DFT results

Task: estimate the HISS result for orthorhombic ordered In0.25Al0.75P0.75As0.25 (Pmm2, #25) (-0.75% biaxial strain parallel to (001)).
Answer: calculated VBM–CBM gap 2.27 eV

Q: What does B1WC give for rhombohedral AlBN2 (R3m, #160) (under 1.5 GPa)?
A: The calculated VBM–CBM gap is 4.40 eV.

Q: What does rSCAN give for orthorhombic RbNa2H3 (Immm, #71) (+1.5% strain along [001], no Poisson relaxation)?
A: The total energy per atom referenced to zero strain is 0.230 meV per atom and the uniaxial stress (+ tensile, − compressive) is 0.519 GPa.

Task: estimate the r2SCAN result for tetragonal RbK2ReO4 (I-4, #82).
Answer: wavenumber of the lowest-lying optical phonon at the Brillouin zone centre (negative if imaginary) 79.86 cm^-1, ε∞ (isotropic average) 2.942, orientationally averaged refractive index in the long-wavelength limit 1.715 and birefringence Δn (ne − no) -0.071

Q: What does PBEsol+DMFT give for tetragonal Rb2CrF4 (I4/mmm, #139)?
A: The largest lasting magnetic moment of any d shell in the paramagnetic regime is 3.933 Bohr magnetons and the max. d-shell μ_inst is 3.957 Bohr magnetons.

Task: estimate the r2SCAN result for orthorhombic ordered Mg0.5Zn0.5Se (Pna21, #33).
Answer: ε(0) 8.0

When WSSe (Janus 2H-type monolayer, P3m1) is measured, the highest zone-centre phonon is 420 cm⁻¹ (monolayer, 298 K, Raman).
Q: What does r2SCAN+D3(BJ) give for rhombohedral WSSe (R3m, #160) (+1.5% biaxial strain parallel to (0001)) (remark: without LO-TO splitting)?
A: The highest-frequency Γ mode without LO–TO splitting is 418 cm^-1.

Task: estimate the AM05 result for monoclinic ordered MgSiP1.5Sb0.5 (C2, #5).
Answer: calculated VBM–CBM gap 0.95 eV

Task: estimate the r2SCAN result for hexagonal Ti4AuSnC2 (P-6m2, #187).
Answer: calculated density 7.678 g/cc, average distance from each atom to its closest neighbor 2.322 Å, a-axis lattice constant 3.114 Å, lattice parameter c 13.68 Å and ⟨d⟩ from the Ti site to its 3 NNs 2.128 Å

Task: estimate the r2SCAN result for orthorhombic ordered Al0.75Ga0.25P0.5As0.5 (Amm2, #38).
Answer: wavenumber of the lowest-lying optical phonon at the Brillouin zone centre (negative if imaginary) 81.40 cm^-1, ε∞ (isotropic average) 8.366 and orientationally averaged refractive index in the long-wavelength limit 2.892

Task: estimate the PBEsol result for NbPt3 (P4/mmm).
Answer: wavenumber of the lowest-lying optical phonon at the Brillouin zone centre (negative if imaginary) 84.91 cm^-1, phonon contribution to the basal-plane electrical resistivity at 300 K 8.351 μΩ cm, phonon resistivity ρph parallel to c at T = 300 K 23.49 μΩ cm, electron-phonon coupling parameter 0.467 and mean free path of electrons at 300 K 6.845 nm

Task: estimate the rVV10 result for body-centered cubic sulfur hexafluoride (under 2 GPa).
Answer: wavenumber of the lowest-lying optical phonon at the Brillouin zone centre (negative if imaginary) -67.60 cm^-1

Q: What does LDA+SOC give for monoclinic Fe2Pt2Al (C2/m, #12)?
A: The DOS near EF (about ±0.2 eV) is 0.856 states/eV per atom, the maximum local spin moment is 2.406 Bohr magnetons and the largest orbital moment magnitude on any atom is 0.039 Bohr magnetons.

Task: estimate the BEEF-vdW result for Nb4Mn (I4/m).
Answer: wavenumber of the lowest-lying optical phonon at the Brillouin zone centre (negative if imaginary) 153.5 cm^-1

Task: estimate the r2SCAN result for tetragonal ordered Cd0.2Zn0.8S0.2Te0.8 (I-4, #82).
Answer: me* 0.12 m₀

Task: estimate the PET-OMat-S (machine-learned potential) result for hexagonal NaBC (P63/mmc, #194) (-3% biaxial strain parallel to (0001)).
Answer: volume per atom 9.1 A^3/atom